Computed values

DFT (PBEsol) gives KBi₂CuS₄ (space group P2/m) a net spin moment of 0.0 μB/atom. VASP (LDA) gives 15 nm of Si with 6×10²⁰ cm⁻³ As on 3×10¹⁸ cm⁻³ B, after 0.2 s at 1250 °C with 0.5 times the interstitials an extent of dopant drive-in of 15.3 nm, a sheet rho of 275 Ω/sq, a junction steepness of 1.78 nm/decade and a N_active at the surface of 20.5 10¹⁹ cm⁻³. In experiments on ScPt2Sn (Fm-3m), the volume is 17.28 Å³/atom (diffraction). DFT (r2SCAN) gives ScPt2Sn (space group Fm-3m) a mean atomic volume of 18 Å^3/atom. RPBE harmonic vibrations gives Rh₃Au/Ir/Pt(111) (ε = −1%, T = 150 °C) a vibrational frequency of the C–O stretch of CO on the atop site of 2025 1/cm.